First-principles data

At the DFT-PBEsol level, a (110) slab of TiW₃ (space group No. 225) (6.7 Å thick film) shows a D(E) averaged from about 0.2 eV below to about 0.2 eV above EF of 0.999 states/eV per atom. At the vdW-DF level, a (110) slab of CaGa₂Ni (space group No. 63) (11.2 Å thick film) shows a D(E) averaged from about 0.2 eV below to about 0.2 eV above EF of 0.521 states/eV per atom. According to DFT-PBEsol, the (101) surface of V8Cr (space group I4/mmm) (11.1 Å film) has a D(E) averaged from about 0.2 eV below to about 0.2 eV above EF of 1.417 states/eV per atom. At the DFT (r2SCAN) level, the (010) surface of Zr2VN3 (space group Immm) (6.7 Å film) shows a D(E) averaged from about 0.2 eV below to about 0.2 eV above EF of 0.345 states/eV per atom, a spin polarization near the Fermi level of 33.60 % and a largest on-site spin moment of 1.826 Bohr magnetons. According to r²SCAN+SOC, a (001) slab of Au₂CaMg₄ (space group No. 136) (11.1 Å thick film) (remark: doubtful) has a D(E) averaged from about 0.2 eV below to about 0.2 eV above EF of 0.424 states/eV per atom. According to SOGGA, a (110) film of TiTa2Ru4Al (about 9 Å thick, with Ga for the outermost Al) has a D(E) averaged from about 0.2 eV below to about 0.2 eV above EF of 0.547 states/eV per atom. According to BLYP, Mn₂PdPt (space group No. 47) (remark: not the ground state) has a D(E) averaged from about 0.2 eV below to about 0.2 eV above EF of 0.585 states/eV per atom, an average Fermi velocity of 4.556 10⁵ m/s, a spin polarization near the Fermi level of -45.16 % and a largest on-site spin moment of 3.757 Bohr magnetons. In experiments on Mn2PdPt (alloy, P4/mmm), the ordered moment is 4.09 μB (for Mn, 296 K, neutron powder diffraction). According to DFT (LDA), a (110) slab of AgMgSn (space group No. 216) (4.6 Å thick film) (remark: doubtful) has a D(E) averaged from about 0.2 eV below to about 0.2 eV above EF of 0.560 states/eV per atom.